First-principles data

We ran WC on tetragonal ordered Nb<sub>2.5</sub>Ta<sub>0.5</sub>Ir (P-4m2, No. 115) and found that its mean density of states in a window of roughly ±0.2 eV centred on E<sub>F</sub> is 0.644 states/eV per atom.
When InAlN2 (P3m1) (-0.5% biaxial strain in the (11-20) plane) is calculated with DFT-LDA, the theoretical lowest direct band-gap energy E<sub>dir</sub> is 1.003 eV. In experiments on Al0.5In0.5N (alloy, wurtzite, P63mc), the optical gap is 2.56 eV (film, sputtered on sapphire, degenerate n-type 10^20-10^21 cm-3, Burstein-Moss shifted).
When tetragonal TeTi<sub>2</sub> (I4/mmm, No. 139) is calculated with DFT-LDA, the theoretical band gap is 0.0 eV.
When trigonal ordered Mg<sub>0.25</sub>Zn<sub>0.75</sub>O (P3m1, No. 156) (+2.25% axial strain along [0001] at fixed cross-section) is calculated with DFT (r2SCAN), the theoretical band gap is 1.6 eV. In the lab, Mg0.25Zn0.75O (alloy, wurtzite, P63mc) shows a band gap of 3.8 eV (film, 300 K, optical absorption).
We ran DFT (r2SCAN) on monoclinic Cu<sub>2</sub>GeO<sub>4</sub> (C2/c, No. 15) (uniaxial [100] strain of +2.4%) (remark: without LO-TO splitting) and found that its ω<sub>max</sub>(Γ) is 766 cm-1.
When Ga4SiGe3O14 (R-3m) is calculated with hybrid DFT (HSE06), the theoretical band gap is 2.8 eV.
When trigonal C<sub>3</sub>Si<sub>2</sub>Ti (P3m1, No. 156) is calculated with PET-OMat-S (machine-learned potential) (remark: without LO-TO splitting), the ω<sub>max</sub>(Γ) is 793 cm-1.
We ran PET-OMat-S (machine-learned potential) on cubic magnesium silver antimonide (MgAgSb) (F-43m, No. 216) and found that its ΔH<sub>f</sub> is -0.2 eV/atom.